First-principles data

Calculations on Fe2P-type dipalladium silicide with r²SCAN+D3 yield a longitudinal speed of sound of 5.40 km/s, a transverse speed of sound of 2.47 km/s and a Debye temperature of 335 K. In the lab, it shows a Debye temperature of 337 K (calorimetric, low-temperature specific heat).
With BLYP, we obtain for YNiC2 (Amm2) a longitudinal speed of sound of 6.68 km/s, a transverse speed of sound of 3.84 km/s and a Debye temperature of 539 K. Measurements on YNiC2 (Cm) find a Debye temperature of 620 K (polycrystal, calorimetric, relaxation calorimetry).
Calculations on joegoldsteinite (manganese thiochromite) with MS2 yield a longitudinal speed of sound of 6.08 km/s, a transverse speed of sound of 3.15 km/s and a Debye temperature of 396 K.
Calculations on Ti2GeC MAX phase (P63/mmc) with vdW-DF2 yield a longitudinal speed of sound of 6.85 km/s, a transverse speed of sound of 4.08 km/s and a Debye temperature of 554 K. Measurements on Ti2GeC (P63/mmc) find a Debye temperature of 625 K (211 MAX phase, calorimetric).